First-principles data

| Crystal | Space group | experimental value | Theory | Heat of formation [eV per atom] |
|---|---|---|---|---|
| BaSnNbN₃ | I4mm, no. 107 | - | r²SCAN | -0.80 |
| CdAl₃Sb₅ | P2₁, no. 4 | - | r2SCAN+rVV10 | -0.15 |
| Sn₂VO₄F | Pbca, no. 61 | - | r2SCAN+rVV10 | -2.19 |
| LaCr₃As₃ | C2/c, no. 15 | - | r2SCAN+rVV10 | -0.66 |
| ordered Zr₀.₅Ti₀.₅O₂ | Cmcm, no. 63 | ZrTiO4 (orthorhombic alpha-PbO2 type, disordered, Pbcn): formation enthalpy = -2015 kJ/mol, or -3.481 eV/atom (powder, 298 K, oxide-melt solution calorimetry with tabulated oxide enthalpies) | r²SCAN | -3.37 |
| CrRuSbO₇ | C222₁, no. 20 | - | r2SCAN+U+rVV10 | -1.55 |
| FePd₂ZnAs | P4/nmm, no. 129 | - | r²SCAN | -0.29 |
| Ir2WO7 | P21/c | - | r2SCAN+rVV10 | -1.45 |